First-principles data

## Ge5P6Se5 in Pm
r2SCAN+rVV10 results
magnetic moment per atom: 0.00 μB per atom

## tetragonal Ag2MgGeTe4 in I-42m, no. 121
DFT-r2SCAN results
magnetic moment per atom: 0.00 μB per atom

## trigonal Ti3VAl2N2 in P3m1, no. 156
DFT-PBEsol results
magnetic moment per atom: 0.00 μB per atom

## Sb2O3 in P42/nmc
DFT-r2SCAN results
magnetic moment per atom: 0.00 μB per atom

## monoclinic Mg2CrH6 in C2/c, no. 15
DFT-r2SCAN results
magnetic moment per atom: 0.22 μB per atom

## YGaAl in P63/mmc
DFT-PBEsol results
magnetic moment per atom: 0.00 μB per atom

## orthorhombic sodium cuprate(III) (NaCuO2) in Pnnm, no. 58
r2SCAN+U results
magnetic moment per atom: 0.00 μB per atom

## Sc4SiSe3 in I4/mmm
DFT-r2SCAN results
magnetic moment per atom: 0.00 μB per atom

## MgPd3O7 in R-3
DFT-r2SCAN results
magnetic moment per atom: 0.00 μB per atom

## monoclinic Ta10Sb5As2Te in Pm, no. 6
rev-vdW-DF2 results
magnetic moment per atom: 0.00 μB per atom

## orthorhombic AgTaTeO6 in Pna21, no. 33
DFT-r2SCAN results
magnetic moment per atom: 0.00 μB per atom

## hexagonal LaZn2 in P6/mmm, no. 191
DFT-r2SCAN results
magnetic moment per atom: 0.14 μB per atom

## hexagonal tantalum (Ta) in P6/mmm, no. 191
DFT-r2SCAN results
remark: the magnetic order is undecided
magnetic moment per atom: 0.03 μB per atom

## tetragonal praseodymium tetraboride (PrB4) in P4/mbm, no. 127
DFT-r2SCAN results
remark: 4f moments left out
magnetic moment per atom: 0.00 μB per atom
expt.: saturation moment per atom 0.42 μB (magnetization)

## CHB in P4/nmm
r2SCAN+rVV10 results
magnetic moment per atom: 0.00 μB per atom

## monoclinic PbCu2O2 in C2/c, no. 15
r2SCAN+U results
magnetic moment per atom: 0.00 μB per atom

## pyrite-type CdSe2 in Pa-3
r2SCAN+rVV10 results
magnetic moment per atom: 0.00 μB per atom

## LiMgPdSn-type TiVCrAl
DFT-r2SCAN results
magnetic moment per atom: 0.00 μB per atom

## GdFeO3 in Pnma
DFT-r2SCAN results
remark: the magnetic order is undecided
magnetic moment per atom: 0.00 μB per atom
expt.: saturation moment per atom 0.0098 μB (orthoferrite, in a saturating field, weak ferromagnetic moment of canted antiferromagnet)

## monoclinic BaCu14O8 in C2/c, no. 15
r2SCAN+U results
magnetic moment per atom: 0.00 μB per atom

## TlBi3Te2I6 in Pc
r2SCAN+rVV10 results
magnetic moment per atom: 0.00 μB per atom

## cubic ZnHfF6 in Fm-3m, no. 225
PBE0 results
magnetic moment per atom: 0.00 μB per atom

## orthorhombic Co3GeSi5 in Imm2, no. 44
DFT-r2SCAN results
magnetic moment per atom: 0.00 μB per atom

## orthorhombic SnB4S7 in Pmn21, no. 31
DFT-r2SCAN results
magnetic moment per atom: 0.00 μB per atom